compound	space group	case	lab value	functional	remark	result
CrMoSi4C6	P3m1	-	-	LAK	-	total magnetic moment per atom 0.17 Bohr magnetons per atom
Ag2CdGeSe2Te2	C2	+1% uniaxial strain along [010], other dimensions held	-	hybrid DFT (HSE06)	-	theoretical band gap 0.71 eV
WC-type HfS	P-6m2	(11-20) plane strained biaxially by +1.2%	-	mBEEF	-	cell volume per atom 17.0 Å³ per atom
orthorhombic MoB	-	-	-	MACE-MPA-0 (machine-learned potential)	without LO-TO splitting	maximum zone-center phonon frequency (no LO-TO splitting) 675 cm^-1
monoclinic VHfSi2O7	C2	4.5 GPa	-	SCAN	-	total magnetic moment per atom 0.27 Bohr magnetons per atom
EuGe2-type BaSi2	-	(0001) plane strained biaxially by +1.5%	unstrained BaSi2 (P-3m1): volume = 25.20 Å³/atom (diffraction)	hybrid DFT (HSE06)	-	cell volume per atom 25.9 Å³ per atom
trigonal Zr3SnCGe3	P3m1	-	-	PET-OMAD-S (machine-learned potential)	without LO-TO splitting	maximum zone-center phonon frequency (no LO-TO splitting) 662 cm^-1
trigonal ordered Sn0.25Si0.75	P3m1	-2% uniaxial strain parallel to [0001]	-	TASK	-	theoretical minimum vertical band gap 0.653 eV
Ca2MgTe2S	Immm	-	-	DFT (r2SCAN)	-	relative permittivity ε_r (electronic contribution, averaged over directions) 5.762; directionally averaged long-wavelength refractive index 2.400
tetragonal Rh4YP3	P4/mmm	-	-	SOGGA	-	DOS near E_F (about ±0.2 eV) 0.419 states/eV per atom
orthorhombic Ga3Ir3TiHf2Mg3	Imm2	-	-	rev-vdW-DF2	doubtful	electron band mass 1.65 m_e
EuMg2Au	Cmcm	-	-	DFT (PBEsol)	-	mass per unit volume 6.934 g cm⁻³; average nearest-neighbor distance ⟨d_NN⟩ 2.885 Å; lattice parameter a 4.346 Å; unit-cell edge length b 10.61 Å; c 8.262 Å; avg. NN distance at the Eu site (13 neighbors) 3.394 Å
monoclinic Pt2NbS6	C2/m	-	-	optB88-vdW	doubtful: it includes the strain energy of another functional's geometry	formation enthalpy -0.64 eV atom⁻¹
monoclinic AuAg2Na3F6	C2/m	+1.6% equibiaxial strain in (001), other strain components zero	-	DFT (PBEsol)	without LO-TO splitting	maximum zone-center phonon frequency (no LO-TO splitting) 513 cm^-1
AgCuF6	R-3	-	-	DFT (PBEsol)	-	lowest optical-branch frequency at the BZ center (negative for an imaginary mode) 85.60 cm^-1
trigonal Cr2O	P-3m1	-	-	DFT (r2SCAN)	not the ground state; doubtful	cell volume per atom 9.4 Å³ per atom
cubic SnCd7	Fm-3m	using the Ag7Sn cell parameters	-	MACE-MPA-0 (machine-learned potential)	-	lowest optical-branch frequency at the BZ center (negative for an imaginary mode) 59.03 cm^-1
VAu2	I4/mmm	-	-	DFT (r2SCAN)	not the ground state	formation enthalpy -0.13 eV atom⁻¹
rhombohedral Al2Cd3Te6	R3	-	-	DFT (r2SCAN)	-	electron band mass 0.17 m_e
beta-cristobalite-type GeO2	I-42d	-	GeO2 (P42/mnm): volume = 9.20 Å³/atom (diffraction)	PET-OMat-S (machine-learned potential)	-	cell volume per atom 16.7 Å³ per atom
Fe3PtNi2	Cmmm	-	-	DFT-LDA	-	total magnetic moment per atom 1.55 Bohr magnetons per atom
orthorhombic NiNO2F6	Cmmm	1.5 GPa	-	HSE06+D3(BJ)	without LO-TO splitting	maximum zone-center phonon frequency (no LO-TO splitting) 2513 cm^-1
orthorhombic PtPdMg2Sr2Si4	C222	-	-	DFT-LDA	doubtful: it includes the strain energy of another functional's geometry	ΔE_mix vs. I-4m2 SrMgPdSi2 and I-4m2 SrMgPtSi2 -0.711 meV atom⁻¹
cubic Pb6SiO8	F-43m	-	-	DFT (r2SCAN)	-	cell volume per atom 20.1 Å³ per atom